First-principles data

Calculations on rutile MnF2 (space group P4_2/mnm) with PBE+D3 (remark: D3 may have made this false; in its own antiferromagnetic order) yield a net spin moment of 0.00 μ_B/atom.
Calculations on Cr2N (space group P-31m) with r2SCAN+D3 (remark: in its own antiferromagnetic order) yield a net spin moment of 0.00 μ_B/atom.
Calculations on covellite CuS (space group P6_3/mmc) with r2SCAN0 yield a net spin moment of 0.00 μ_B/atom.
With PBE, we obtain for Mn3Si (space group Fm-3m) a net spin moment of 0.25 μ_B/atom.
With r2SCAN, we obtain for tetragonal Mn2B a net spin moment of 0.03 μ_B/atom.
When Sc3In (P63/mmc) is measured, the saturation moment per atom is 0.05 μB. With HSE06, we obtain for Ni3Sn-type Sc3In a net spin moment of 0.46 μ_B/atom.
Measurements on Ni2MnGa (Fm-3m) find a saturation moment per atom of 1.05 μB. Calculations on Ni2MnGa (space group Fm-3m) with MS2 yield a net spin moment of 1.28 μ_B/atom.
Calculations on L12 LuPt3 with vdW-DF3-opt2 yield a net spin moment of 0.00 μ_B/atom.
Measurements on ScFe2 (P63/mmc) find a net moment of 0.773 μB/atom (at 4 K, from magnetisation isotherms, on a powder). With BEEF-vdW, we obtain for C14 ScFe2 (space group P63/mmc) a net spin moment of 1.03 μ_B/atom.
As measured, Mn3O4 (I41/amd) has a saturation moment per atom of 0.264 μB (body-centred tetragonal, 0 K). With rVV10, we obtain for tetragonal spinel Mn3O4 (remark: in its own antiferromagnetic order) a net spin moment of 0.00 μ_B/atom.
With HSE06+D3, we obtain for D022 VAl3 (space group I4/mmm) a net spin moment of 0.00 μ_B/atom.
With rev-vdW-DF2, we obtain for orthorhombic NdFeO3 (remark: in its own antiferromagnetic order; 4f moments left out) a net spin moment of 0.00 μ_B/atom.
Calculations on Pb4FeSb6S14 (space group P2_1/c) with revPBE (remark: it relaxed far from the starting structure; in its own antiferromagnetic order) yield a net spin moment of 0.00 μ_B/atom.
Experiment gives Fe (Im-3m) a saturation moment per atom of 2.22 μB (from saturation magnetisation). Calculations on bcc Fe with LDA yield a net spin moment of 2.02 μ_B/atom.
Calculations on Sc5Ga3 (space group P63/mcm) with SCAN yield a net spin moment of 0.06 μ_B/atom.
With revTPSS, we obtain for corundum-type V2O3 (space group R-3c) (remark: in its own antiferromagnetic order) a net spin moment of 0.00 μ_B/atom.
Calculations on filled skutterudite CaFe4Sb12 with revPBE+D3 yield a net spin moment of 0.12 μ_B/atom.
Calculations on VCl3 (space group R-3) with r2SCAN+U+rVV10 (remark: in its own antiferromagnetic order) yield a net spin moment of 0.00 μ_B/atom.
Calculations on tetragonal FeTe with PBEsol yield a net spin moment of 0.95 μ_B/atom.
With vdW-DF3-opt2, we obtain for stannite-type Cu2CoSnS4 (remark: in its own antiferromagnetic order) a net spin moment of 0.00 μ_B/atom.
With RPBE, we obtain for Cr2GeC MAX phase (space group P63/mmc) (remark: in its own antiferromagnetic order) a net spin moment of 0.00 μ_B/atom.
With PBE, we obtain for kagome-staircase Ni3V2O8 a net spin moment of 0.15 μ_B/atom.
When GdPt (Pnma) is measured, the saturation moment per atom is 3.35 μB (polycrystal, 4.2 K, spontaneous magnetization). Calculations on GdPt (space group Pnma) with r2SCAN+D4 yield a net spin moment of 3.65 μ_B/atom.
Calculations on MnIrSn (space group F-43m) with r2SCAN+D3 (remark: in its own antiferromagnetic order) yield a net spin moment of 0.00 μ_B/atom.
Calculations on cubic Laves phase ZrCo2 with HSEsol (remark: in its own antiferromagnetic order) yield a net spin moment of 0.00 μ_B/atom.
Calculations on MnNi (space group P4/mmm) with r2SCAN+D3 yield a net spin moment of 2.40 μ_B/atom.
Calculations on tephroite (Mn2SiO4) with revPBE+D3 (remark: D3 may have made this false; in its own antiferromagnetic order) yield a net spin moment of 0.00 μ_B/atom.
With AM05, we obtain for Li2EuGeS4 (space group I-42m) a net spin moment of 0.87 μ_B/atom.
Calculations on Heusler Ni2HfAl (space group Fm-3m) with revTPSS yield a net spin moment of 0.00 μ_B/atom.
Calculations on CrCl2 (space group Pnnm) with r2SCAN+D3 (remark: D3 may have made this false; in its own antiferromagnetic order) yield a net spin moment of 0.00 μ_B/atom.
With BEEF-vdW, we obtain for CuSiO3·H2O dioptase (remark: in its own antiferromagnetic order) a net spin moment of 0.00 μ_B/atom.
Calculations on GdCd4O(BO3)3 (space group Cm) with LDA (remark: in its own antiferromagnetic order) yield a net spin moment of 0.00 μ_B/atom.